Computed values

[DFT (r2SCAN)] WSi2 (Fddd, #70): bulk modulus = 236 GPa; vs expt.: WSi2 (I4/mmm): bulk modulus = 222 GPa
[r2SCAN+rVV10] SiBCP (P3m1): bulk modulus = 193 GPa
[DFT (r2SCAN)] CaIrO3 (R-3, #148): bulk modulus = 152 GPa; vs expt.: CaIrO3 (Cmcm): bulk modulus = 180.2 GPa (powder, in situ x-ray diffraction under pressure)
[r2SCAN+rVV10] Tl2WO6 (P2/c, #13): bulk modulus = 105 GPa
[DFT (r2SCAN)] ScAlN2 (P3m1, #156): bulk modulus = 186 GPa
[DFT (r2SCAN)] Ga2SiO3 (P4/n, #85): bulk modulus = 35 GPa
[DFT (r2SCAN)] Mn2HfO7 (Pa-3, #205): bulk modulus = 80 GPa
[DFT (r2SCAN)] MnCo3B4 (Pm, #6): bulk modulus = 268 GPa
[DFT (r2SCAN)] Li4Sr2CaSi2N6 (Cm, #8): bulk modulus = 74 GPa
[r2SCAN+rVV10] RbSnBi (P63mc): bulk modulus = 23 GPa
[DFT (r2SCAN)] MnReO5 (I-4, #82): bulk modulus = 20 GPa
[DFT (r2SCAN)] Li3As4O12 (P-1, #2): bulk modulus = 101 GPa